| Formula | Symmetry | Case | Functional | Remark | Cell volume per atom [Å3/atom] | experimental value |
|---|---|---|---|---|---|---|
| TaVB4 | P6/mmm | - | GGA-PBEsol | - | 8.4 | - |
| alpha-CaF<sub>2</sub> | - | under biaxial strain of +2% in the (110) plane | LDA | - | 13.2 | unstrained CaF2 (Fm-3m): volume = 13.59 Å³/atom (298 K, diffraction) |
| β-BeO | - | under biaxial strain of -2% in the (110) plane | Tersoff (force field) | - | 7.8 | unstrained BeO (P42/mnm): volume = 6.97 Å³/atom (diffraction) |
| HfRhSi2 | Pmn21 | - | TM | - | 14.8 | - |
| As1 Rb1 | Cmcm | - | r²SCAN | - | 35.3 | As1 Rb1 (P212121): volume = 34.27 Å³/atom (diffraction) |
| CsCl-type RuAl | - | - | GGA-PBEsol | - | 13.2 | volume = 13.39 Å³/atom (diffraction) |
| Cd2 O4 Sn1 | Pbam | under biaxial strain of +2.4% in the (100) plane | GGA-PBEsol | - | 13.0 | unstrained Cd2 O4 Sn1 (Pbam): volume = 12.51 Å³/atom (diffraction) |
| As2 Ba1 Hf1 O8 | C2/m | - | r2SCAN+D3(BJ)-ATM | - | 15.7 | - |
| Ca1 Ga1 Rh2 Si1 | I4mm | - | r²SCAN | - | 17.4 | - |
| Ca1 Y1 Zn1 | I4mm | - | r2SCAN+SOC | - | 28.2 | - |
| Mo1 Pt3 Se2 Te6 | P3m1 | - | r2SCAN+rVV10 | - | 24.7 | - |
| Cd2 O1 S1 | I-42d | - | SG4 | - | 20.1 | - |
| Ge2Sn2S3Se | R3m | - | r²SCAN | doubtful: it relaxed to a cell whose proportions differ from the given one's by over 8% | 24.3 | - |
| Fe2 Mn3 | P4/mmm | - | PET-OMat-S (machine-learned potential) | - | 11.2 | - |
| Ba3 Hg1 N2 O1 | P4/mmm | - | LDA | - | 21.7 | - |
| Ba4FeCoO6 | C2/m | - | r²SCAN | - | 17.1 | - |
| Ge1 N2 P1 V4 | P-6m2 | - | WC | - | 11.1 | - |
| Na1 Nb1 S2 | P-6m2 | - | r²SCAN | - | 17.9 | Na1 Nb1 S2 (P63/mmc): volume = 17.81 Å³/atom (diffraction) |
| La3 S4 Y1 | Cmmm | - | GGA-PBEsol | - | 23.4 | - |
| Ge1 Pb2 Te3 | P-3m1 | - | PET-OMat-S (machine-learned potential) | - | 32.5 | - |
| SiP | R3m | +3% uniaxial strain along [1-100] | SevenNet-l3i5+D3(BJ) (machine-learned potential) | - | 19.8 | unstrained SiP (Cmc21): volume = 20.64 Å³/atom (293 K, diffraction) |
| Co1 Fe1 Ni2 | P4/mmm | under biaxial strain of -1% in the (001) plane | OFR2 | - | 10.5 | - |
| At1 Cl2 Li3 | Imm2 | under biaxial strain of -1.2% in the (001) plane | HSE | - | 24.9 | - |
| Cs1 K1 Se1 | F-43m | - | MS2 | - | 44.4 | - |
| beta-WB | - | - | PET-MAD-S 1.6 (machine-learned potential) | - | 10.3 | WB (I41/amd): volume = 10.27 Å³/atom (diffraction) |
| Lu2HfO5 | C2/c | - | GGA-PBEsol | - | 13.4 | - |
| Cd3HgSe4 | P-43m | - | GGA-PBEsol | - | 28.4 | - |
| Ge1 O4 Ti1 | Cmmm | uniaxial strain ∥ [001]: +1.5% | rMS-RPBEl | - | 10.2 | - |
| Li2ZnCl4 | P-42m | - | vdW-DF-cx | - | 23.2 | Li2ZnCl4 (Fd-3m): volume = 19.77 Å³/atom (diffraction) |
| Mo1 P4 Ta1 Zr2 | Pmm2 | - | PET-OMat-S (machine-learned potential) | - | 16.9 | - |
| O6 Sb1 Sc1 Sr2 | R-3 | - | LC-ωPBE | - | 12.9 | - |
| TaIrTiAl | F-43m | - | HISS | not the ground state | 15.5 | - |